Task: estimate the MACE-MPA-0 (machine-learned potential) result for HgZnSeTe [Pmn2$_1$].
Answer: V/N 29.8 Å³/atom

Q: What does r²SCAN give for CsCeS$_2$ [R$\bar{3}$m]?
A: The V/N is 31.8 Å³/atom.

Task: estimate the GGA-PBEsol result for Sr2GeO4 [Fddd].
Answer: V/N 15.8 Å³/atom

Task: estimate the HSE06+D3 result for gamma-H$_4$NI.
Answer: V/N 13.8 Å³/atom

Q: What does EAM (force field) give for FePt2Ni2 [R3m]?
A: The V/N is 12.4 Å³/atom.

Task: estimate the r²SCAN result for Sr2CuO2Br [R-3m].
Answer: V/N 22.3 Å³/atom
As measured, it has a volume of 22.21 Å³/atom (diffraction).

Q: What does EAM (force field) give for TaCu$_2$ [P6/mmm]?
A: The V/N is 13.7 Å³/atom.

Task: estimate the r2SCAN+rVV10 result for Hf$_5$Te$_4$ [I4/m].
Answer: V/N 23.8 Å³/atom

Q: What does r2SCAN+rVV10 give for Zr$_8$Pd$_5$Pt$_3$Sn$_2$Ge$_2$Si$_4$ [Cm]?
A: The V/N is 19.4 Å³/atom.

Task: estimate the PET-MAD-S 1.6 (machine-learned potential) result for Na$_5$AuBr$_2$Cl$_2$ [C2/m].
Answer: V/N 24.5 Å³/atom

Q: What does LAK give for MgLaInSiO$_6$ [I$\bar{4}$]?
A: The V/N is 10.8 Å³/atom.

Task: estimate the HSE result for Zr$_2$ZnN [Cmcm].
Answer: V/N 15.6 Å³/atom